First-principles data

formula	symmetry	case	theory	remark	result	observed
orthorhombic ZnSnN2	Pna21	-	r²SCAN+rVV10	-	bulk modulus K 155 GPa	-
CuZn<sub>2</sub>AlSe<sub>4</sub>	I-42m	-	Boltzmann equation in r²SCAN+rVV10	-	off-diagonal share of the lattice thermal conductivity at 300 K from r2SCAN Boltzmann transport 1.41 %; anisotropy factor κ<sub>lat</sub>(max)/κ<sub>lat</sub>(min) at T = 300 K from the BTE with the r2SCAN meta-GGA 1.05; smallest eigenvalue of the κ<sub>L</sub> tensor at 300 K (r2SCAN-BTE) 9.35 W/m-K; r2SCAN Boltzmann-equation mean phonon linewidth relative to frequency at 300 K 1.26 %; average lattice thermal conductivity at 300 K (r2SCAN+rVV10) 9.5 W/m-K	-
Ga<sub>3</sub>AlN<sub>4</sub>	Pmn2<sub>1</sub>	-	DFT-HSE06	-	enthalpy of formation -0.80 eV/atom	-
YAB (YAl3(BO3)4)	R32	-	r²SCANh	-	total (electronic + ionic) dielectric constant 10.0	static permittivity = 11.7 (in the basal plane, 295 K, parallel-plate capacitor)
orthorhombic ZnSiN<sub>2</sub>	Pna2<sub>1</sub>	-	a learned potential, at 300 K with vibrations, on a structure that the potential relaxed and DFT didn't	-	volume at 300 K from a machine-learned potential including vibrational effects 10.34 Å³ per atom	-
Ge<sub>2</sub>Te<sub>3</sub>(011) slab	P1	-	r²SCAN+D4	-	surface energy σ 0.20 J/m^2	-
Ta<sub>2</sub>Te<sub>2</sub>Se	P2<sub>1</sub>/m	-	DFT-r2SCAN	-	enthalpy of formation -0.53 eV/atom	-
Fe<sub>5</sub>Al<sub>6</sub>(001) slab	I4/mmm	-	DFT-r2SCAN	-	E<sub>vac</sub> − E<sub>F</sub> 3.45 eV	-
MoIr2	Immm	-	DFT-r2SCAN	-	volume per atom 14.6 Å³ per atom	-
ErOI	P4/nmm	-	HSE06+D3	-	ρ<sub>calc</sub> 7.85 g/cc; E<sub>compound</sub> − E<sub>competing</sub> phases -142 meV/atom	-
Mg4ZnO5	C2/m	-	harmonic phonons in HSE06 (as a correction to r²SCAN's)	-	average phonon frequency (HSE06) 373 cm^-1; ZPE (HSE06) 69.4 meV/atom; HSE06-calculated lowest vibrational frequency among modes that double the unit cell (negative for an unstable mode) 110 cm^-1; maximum phonon frequency (HSE06) 690 cm^-1; one-dimensional root-mean-square displacement of oxygen at 0 K (HSE06) 0.0515 Å; O mean force constant ⟨F⟩ from HSE06 189 N/m	-
ZrO2	Pca21	-	DFT-r2SCAN	-	κ<sub>L</sub> along a at 600 K (BTE, r2SCAN) 4.39 W/m-K; b-axis κ<sub>l</sub> at T = 600 K obtained by solving the BTE with the r²SCAN functional 4.11 W/m-K; phonon thermal conductivity along the c axis at 600 K from r2SCAN Boltzmann transport calculations 5.03 W/m-K; phonon mean free path at 50% cumulative lattice thermal conductivity at 600 K (BTE, r2SCAN) 11.3 nm; Tr(κ<sub>L</sub>)/3 of the isotopically pure material at 600 K (BTE, r2SCAN functional) 4.53 W/m-K; four-phonon contribution to the total scattering rate of heat-carrying phonons at 600 K (BTE, r2SCAN) 6.0 %	-
Y<sub>2</sub>Zn<sub>2</sub>Te	P-6m2	wavelength: 633, thickness: 10	r²SCAN+rVV10, for the best-conducting or the mean polarisation	above a zero of ε1 at 1.87 eV that is too damped to count	ħω_p of the lowest plasmon (most conductive polarisation or polarisation average) 13.91 eV	-
Tl<sub>5</sub>Nb<sub>2</sub>S<sub>4</sub>Br<sub>9</sub>(211) slab	Immm	-	r²SCAN+rVV10	perhaps lowered by a distortion	surface energy σ 0.24 J/m^2	-
KSmB12	Fm-3m	wavelength: 633, thickness: 10	PBEsol, from the optical spectrum	-	plasma frequency ω<sub>p</sub> of the free electrons 2.22 eV	-
Ba<sub>2</sub>ZnAs<sub>2</sub>	Ibam	-	r²SCAN with independent particles and HSE06's gap	-	spread of the absorption onset energy E<sub>onset</sub> between polarisations 0.12 eV; electronic contribution to the relative permittivity at the independent-particle level 9.05	-
LiLu<sub>4</sub>Ge<sub>4</sub>	Pnma	-	r²SCAN, harmonic	-	1D u<sub>rms</sub>(Ge) at 298 K (r2SCAN) 0.0824 Å	-
Tm<sub>2</sub>Al<sub>3</sub>	Fdd2	-	DFT-r2SCAN	-	volume per atom 21.5 Å³ per atom	-
Bi<sub>3</sub>MgO<sub>6</sub>	R-3	-	r²SCAN+rVV10, for the best-conducting or the mean polarisation	above a zero of ε1 at 0.70 eV that is too damped to count	ħω_p of the lowest plasmon (most conductive polarisation or polarisation average) 10.05 eV	-
Cu<sub>6</sub>ZnFe<sub>2</sub>Ge<sub>3</sub>S<sub>12</sub>	I-4	-	Boltzmann equation in r²SCAN	-	r2SCAN Boltzmann-equation mean phonon linewidth relative to frequency at 300 K 2.84 %	-
La4Co2Sn5	C2/m	-	DFT-r2SCAN	-	enthalpy of formation -0.64 eV/atom	-
HfTiN2	R-3m	-	the Boltzmann equation for a metal (r²SCAN, scaled by Ziman's formula, with PBEsol's spin-orbit correction)	-	phonon contribution to the resistivity at 77 K from Ziman's formula with the r2SCAN functional and any spin-orbit coupling (SOC) correction 2.45 μΩ cm	-
HgBiAs	Cm	-	r²SCAN+rVV10	-	ρ<sub>calc</sub> 9.63 g/cc; E<sub>compound</sub> − E<sub>competing</sub> phases 95 meV/atom; crystal binding energy relative to isolated atoms 2.03 eV/atom; DOS at the Fermi level 0.28 per eV per atom	-
CrAlB	Cmcm	-	r²SCAN, for the best-conducting or the mean polarisation	above a zero of ε1 at 0.45 eV that is too damped to count	ħω_p of the lowest plasmon (most conductive polarisation or polarisation average) 22.04 eV	-